First-principles data

r2SCAN+rVV10 predicts that anti-La2O3-type Mg3Sb2 has a formation energy of -0.49 eV/atom. As measured, it has a formation enthalpy of -240 kJ/mol, or -0.49 eV/atom (298 K, thermochemical tables).
r2SCAN, against HSE06's band edges predicts that a Mn-for-Al substitution (MnAl) in YAl3N4 (Cm) has a defect's donor level, below the conduction-band bottom of 2.38 eV, a defect's acceptor level, above the valence-band top of 2.10 eV and a defect's deepest level, from the nearer band edge of 1.61 eV.
PET-MAD, by classical dynamics at 300 K gives BaAu2Zn3 (C2/m) (temperature: 1200) a linear thermal expansion at 300 K in dynamics under a universal potential of 20.2 10⁻⁶/K.
r2SCAN predicts that MnFeGa2 (I4/mmm) has a formation energy of -0.17 eV/atom.
r2SCAN+rVV10 predicts that InSn2I5 (I4/mcm) has a volume of 36.8 Å³/atom.
r2SCAN predicts that TiPd2Be (P4/mmm) has a bulk modulus of 177 GPa.
RPBE gives Zr6P2N (310) (C2/m) an adsorption energy of H by RPBE of -1.21 eV, an adsorption energy of OH by RPBE of -2.098 eV and an adsorption energy of H less that of OH by RPBE of 0.89 eV.
r2SCAN gives Heusler ScCu2Ga (Fm-3m) a shear modulus of 46 GPa and a Young's modulus of 122 GPa.
the study of a defect (r2SCAN+rVV10, along one configuration coordinate) predicts that As on Te's site in Ga7Te10 (R32) has a width of the defect's emission band at half its height, at 300 K of 0.28 eV and a defect's Huang-Rhys factor of 16.5.
r2SCAN+rVV10 gives CuPtSbS2 (013) (Pnma) a surface energy of 0.70 J/m2.
the study of adsorption in HSE06+D4 (starting from r2SCAN's structures) predicts that the (001) surface of NbGeSb (P4/nmm) has an adsorption energy of H by HSE06+D4 of 0.09 eV.
r2SCAN predicts that NaBe7Sn8As16 (I-4) has a volume of 23.0 Å³/atom.